r²SCAN+D3(BJ) run on ZrSn₂Se₆ (zirconium tin selenide) in R3̄ finished: elastic constant C33 = 28.39 GPa, elastic constant C44 = 7.95 GPa, Poisson's ratio (Hill average) = 0.265
PBEsol run on CHf₂N₃Ti₂ in P3m1 finished: elastic constant C33 = 584.2 GPa, elastic constant C44 = 103.9 GPa, Poisson's ratio (Hill average) = 0.262, longitudinal speed of sound in a polycrystal = 6.877 km/s, transverse speed of sound in a polycrystal = 3.908 km/s, elastic Debye temperature = 589.1 K
PBEsol run on Ta-Nb-Rh compound TaNb₂Rh₃ in P4/mmm finished: elastic constant C33 = 410.8 GPa, elastic constant C44 = 120.6 GPa, Poisson's ratio (Hill average) = 0.341, longitudinal speed of sound in a polycrystal = 5.482 km/s, transverse speed of sound in a polycrystal = 2.696 km/s, elastic Debye temperature = 362.6 K
PBEsol run on F₆GaSb in R3̄ finished: elastic constant C33 = 54.40 GPa, elastic constant C44 = 34.08 GPa, Poisson's ratio (Hill average) = 0.023, longitudinal speed of sound in a polycrystal = 3.093 km/s, transverse speed of sound in a polycrystal = 2.161 km/s, elastic Debye temperature = 283.6 K
LDA run on S₃Se₂TeZr₃ in P3m1 finished: elastic constant C33 = 49.26 GPa, elastic constant C44 = 13.89 GPa, Poisson's ratio (Hill average) = 0.226
PBEsol run on ILiO₆Sr₂ in R3̄ finished: elastic constant C33 = 181.5 GPa, elastic constant C44 = 41.52 GPa, Poisson's ratio (Hill average) = 0.399, longitudinal speed of sound in a polycrystal = 4.530 km/s, transverse speed of sound in a polycrystal = 1.860 km/s, elastic Debye temperature = 271.1 K
PBEsol run on CaYB₄ (calcium yttrium boride) in P6/mmm finished: elastic constant C33 = 304.8 GPa, elastic constant C44 = 119.0 GPa, Drude plasma energy (mean over directions) = 3.797 eV, Drude plasma energy (in the basal plane) = 4.486 eV, Drude plasma energy (along c) = 1.734 eV, resistivity times mean free path, ρλ (mean over directions) = 18.36 10⁻¹⁶ Ω m²
PBEsol run on Sc₂ZnSi₂ (scandium zinc silicide) in P4/mbm finished: elastic constant C33 = 190.0 GPa, elastic constant C44 = 103.5 GPa, Poisson's ratio (Hill average) = 0.203, longitudinal speed of sound in a polycrystal = 7.038 km/s, transverse speed of sound in a polycrystal = 4.294 km/s, elastic Debye temperature = 551.9 K
PBEsol run on BeCu₂PbTe₄ (beryllium copper lead telluride) in I4̄ finished: elastic constant C33 = 69.55 GPa, elastic constant C44 = 24.91 GPa, Poisson's ratio (Hill average) = 0.341, longitudinal speed of sound in a polycrystal = 3.441 km/s, transverse speed of sound in a polycrystal = 1.692 km/s, elastic Debye temperature = 188.4 K
HSE06 run on BaFe2C2 in I4/mmm finished: elastic constant C33 = 185.8 GPa, elastic constant C44 = 31.28 GPa, Poisson's ratio (Hill average) = 0.252, longitudinal speed of sound in a polycrystal = 6.015 km/s, transverse speed of sound in a polycrystal = 3.465 km/s, elastic Debye temperature = 479.4 K
PBEsol run on Sr₂Cu₃Ge (strontium copper germanide) in R3̄m finished: elastic constant C33 = 93.51 GPa, elastic constant C44 = 23.89 GPa, Poisson's ratio (Hill average) = 0.304, longitudinal speed of sound in a polycrystal = 3.950 km/s, transverse speed of sound in a polycrystal = 2.095 km/s, elastic Debye temperature = 260.9 K
PBEsol run on La-Pt-Al compound LaPt₂Al₂ in P4/mmm finished: elastic constant C33 = 268.1 GPa, elastic constant C44 = 48.88 GPa, Drude plasma energy (mean over directions) = 5.759 eV, Drude plasma energy (in the basal plane) = 6.565 eV, Drude plasma energy (along c) = 3.650 eV, resistivity times mean free path, ρλ (mean over directions) = 9.705 10⁻¹⁶ Ω m²
r²SCAN+rVV10 run on InPbCrF₆ (indium lead chromium fluoride) in P3 finished: elastic constant C33 = 26.94 GPa, elastic constant C44 = 16.28 GPa, largest spin moment on one atom = 2.540 μB, Poisson's ratio (Hill average) = 0.277
HSE06 run on LaScPt₂Ge₂ (lanthanum scandium platinum germanide) in P3̄m1 finished: elastic constant C33 = 172.4 GPa, elastic constant C44 = 48.62 GPa, Poisson's ratio (Hill average) = 0.297, longitudinal speed of sound in a polycrystal = 4.463 km/s, transverse speed of sound in a polycrystal = 2.398 km/s, elastic Debye temperature = 294.7 K
HISS run on Ba₂CaScSb₂ (barium calcium scandium antimonide) in P4̄m2 finished: elastic constant C33 = 24.25 GPa, elastic constant C44 = 7.41 GPa, Poisson's ratio (Hill average) = 0.246
HSE06 run on Ba₃PtAu₂P₃ (barium platinum gold phosphide) in R32 finished: elastic constant C33 = 110.6 GPa, elastic constant C44 = 29.94 GPa, Poisson's ratio (Hill average) = 0.277, longitudinal speed of sound in a polycrystal = 3.814 km/s, transverse speed of sound in a polycrystal = 2.119 km/s, elastic Debye temperature = 239.7 K
PBEsol run on Rh-Pt-Al compound RhPt₂Al₂ in P3̄m1 finished: elastic constant C33 = 318.9 GPa, elastic constant C44 = 73.62 GPa, Poisson's ratio (Hill average) = 0.317, longitudinal speed of sound in a polycrystal = 4.927 km/s, transverse speed of sound in a polycrystal = 2.551 km/s, elastic Debye temperature = 345.4 K
HISS run on GeNbP in P4/nmm finished: elastic constant C33 = 446.3 GPa, elastic constant C44 = 95.34 GPa, Poisson's ratio (Hill average) = 0.223, longitudinal speed of sound in a polycrystal = 7.044 km/s, transverse speed of sound in a polycrystal = 4.207 km/s, elastic Debye temperature = 555.0 K
PBEsol run on Pd-Au-Ag-Sn compound Pd₂AuAgSn in P3m1 finished: elastic constant C33 = 214.8 GPa, elastic constant C44 = 19.49 GPa, Drude plasma energy (mean over directions) = 6.259 eV, Drude plasma energy (in the basal plane) = 6.613 eV, Drude plasma energy (along c) = 5.483 eV, resistivity times mean free path, ρλ (mean over directions) = 10.53 10⁻¹⁶ Ω m²
PBEsol run on Zr-Ta-Hf compound ZrTa₂Hf₃ in P4/mmm finished: elastic constant C33 = 127.4 GPa, elastic constant C44 = 50.55 GPa, Drude plasma energy (mean over directions) = 5.811 eV, Drude plasma energy (in the basal plane) = 6.478 eV, Drude plasma energy (along c) = 4.171 eV, resistivity times mean free path, ρλ (mean over directions) = 5.966 10⁻¹⁶ Ω m²
HISS run on SrAl₂HfO₆ (strontium aluminum hafnium oxide) in R3 finished: elastic constant C33 = 283.2 GPa, elastic constant C44 = 87.36 GPa, Poisson's ratio (Hill average) = 0.252, longitudinal speed of sound in a polycrystal = 6.955 km/s, transverse speed of sound in a polycrystal = 4.004 km/s, elastic Debye temperature = 606.1 K
r2SCAN run on NbNi2Si2 in I4/mmm finished: elastic constant C33 = 338.7 GPa, elastic constant C44 = 93.62 GPa, Poisson's ratio (Hill average) = 0.308, longitudinal speed of sound in a polycrystal = 6.910 km/s, transverse speed of sound in a polycrystal = 3.640 km/s, elastic Debye temperature = 518.7 K
PBEsol run on zircon-type ScVO4 in I41/amd finished: elastic constant C33 = 308.0 GPa, elastic constant C44 = 27.58 GPa, Poisson's ratio (Hill average) = 0.367, longitudinal speed of sound in a polycrystal = 7.683 km/s, transverse speed of sound in a polycrystal = 3.522 km/s, elastic Debye temperature = 521.2 K
PBEsol run on HfO2 in P42/nmc, at 5 GPa finished: elastic constant C33 = 390.5 GPa, elastic constant C44 = 45.89 GPa, Poisson's ratio (Hill average) = 0.322, longitudinal speed of sound in a polycrystal = 5.702 km/s, transverse speed of sound in a polycrystal = 2.923 km/s, elastic Debye temperature = 444.6 K [observed: HfO2 (P21/c) at ambient pressure: Debye temperature = 484 K (polycrystal, from elastic constants, from sonic-resonance elastic moduli); HfO2 (phase not stated) at ambient pressure: Poisson's ratio = 0.25 (bulk value)]
PBEsol run on La₂O₂Te in I4/mmm finished: elastic constant C33 = 104.6 GPa, elastic constant C44 = 23.56 GPa, Poisson's ratio (Hill average) = 0.286, longitudinal speed of sound in a polycrystal = 4.275 km/s, transverse speed of sound in a polycrystal = 2.341 km/s, elastic Debye temperature = 279.1 K
PBEsol run on NaBiF₄ (sodium bismuth fluoride) in P4/mmm finished: elastic constant C33 = 90.68 GPa, elastic constant C44 = 14.60 GPa, Poisson's ratio (Hill average) = 0.311, longitudinal speed of sound in a polycrystal = 4.079 km/s, transverse speed of sound in a polycrystal = 2.135 km/s, elastic Debye temperature = 293.3 K
PBEsol run on C₆Nb₂Si₃Ta in P3m1 finished: elastic constant C33 = 412.5 GPa, elastic constant C44 = 40.52 GPa, Poisson's ratio (Hill average) = 0.327, longitudinal speed of sound in a polycrystal = 7.229 km/s, transverse speed of sound in a polycrystal = 3.666 km/s, elastic Debye temperature = 533.0 K
PBEsol run on Au6Pd in P4/mmm finished: elastic constant C33 = 185.9 GPa, elastic constant C44 = 52.93 GPa, Poisson's ratio (Hill average) = 0.392, longitudinal speed of sound in a polycrystal = 3.449 km/s, transverse speed of sound in a polycrystal = 1.455 km/s, elastic Debye temperature = 187.2 K
PBEsol run on Zr₅VC₆ (zirconium vanadium carbide) in P3̄m1 finished: elastic constant C33 = 454.4 GPa, elastic constant C44 = 182.0 GPa, Poisson's ratio (Hill average) = 0.218, longitudinal speed of sound in a polycrystal = 8.427 km/s, transverse speed of sound in a polycrystal = 5.057 km/s, elastic Debye temperature = 726.9 K
r2SCAN run on Ba₂P (barium phosphide) in I4/mmm finished: elastic constant C33 = 79.89 GPa, elastic constant C44 = 11.71 GPa, Poisson's ratio (Hill average) = 0.258, longitudinal speed of sound in a polycrystal = 3.286 km/s, transverse speed of sound in a polycrystal = 1.876 km/s, elastic Debye temperature = 188.2 K
PBEsol run on La-Ni-Ga compound LaNiGa₅ in P4/mmm finished: elastic constant C33 = 165.0 GPa, elastic constant C44 = 41.10 GPa, Poisson's ratio (Hill average) = 0.251, longitudinal speed of sound in a polycrystal = 4.627 km/s, transverse speed of sound in a polycrystal = 2.670 km/s, elastic Debye temperature = 335.2 K
B3LYP+SOC run on Na₂CdI₄ (sodium cadmium iodide) in I4̄2m finished: elastic constant C33 = 6.87 GPa, elastic constant C44 = 2.87 GPa, Poisson's ratio (Hill average) = 0.333, longitudinal speed of sound in a polycrystal = 1.584 km/s, transverse speed of sound in a polycrystal = 0.793 km/s, elastic Debye temperature = 71.01 K